First-principles data

Formula & Space group & Case & Method & Remark & Calculated energy band gap [eV] & observed \\
\hline
Zr2Ta3NbN2 & P4mm & - & r2SCAN+SOC & - & 0.00 & - \\
Ga8TeSe4S3 & P3m1 & - & HSE06+D3 & - & 1.10 & - \\
BaMnOsO6 & P312 & - & HSEsol & - & 0.00 & - \\
ZrTaNbMoS8 & Pmm2 & - & HSE12s & - & 0.00 & - \\
Sn3Cd3SSe5 & P3m1 & - & DFT-HSE06 & - & 0.93 & - \\
scheelite-type LuVO4 & I4_1/a & +1.6% biaxial strain in (001), no Poisson relaxation & DFT-PBEsol & - & 2.48 & unstrained LuVO4 (I41/amd): band gap 3.76 eV (optical absorption) \\
CoPt3Ni2Si3 & Imm2 & - & DFT-PBEsol & - & 0.00 & - \\
beta-KrF2 & - & pressurized to 2 GPa & HSE06+D3 & - & 5.00 & - \\
Rb2K2AuBr2Cl & P2/m & - & DFT-PBEsol & - & 3.18 & - \\
NaAg3HfS4 & P-43m & - & DFT-HSE06 & - & 2.49 & - \\
Cs2NbI6 & Fm-3m & -2.4% biaxial strain in the (110) plane & DFT-r2SCAN & doubtful: a missing or small moment may come from starting with too little spin, or none & 0.00 & - \\
C5H5NO3S & P21/c & at 2 GPa & HSE06+D3(BJ) & - & 4.28 & - \\
Lu2Mn2O3Se2 & I4/mmm & - & DFT-PBEsol & not the ground state & 0.00 & - \\
GaAlBSb3 & Cm & - & WC & doubtful: the gap is so narrow that the bands may be crossed or inverted & 0.07 & - \\
CsSnI2Br & Pmmm & P21/m starting geometry & HSE06@PBE & - & 2.05 & CsSnI2Br (phase not stated): optical gap 1.37 eV (Tauc plot) \\
MgHgZn3Se5 & Imm2 & - & DFT-HSE06 & - & 1.73 & - \\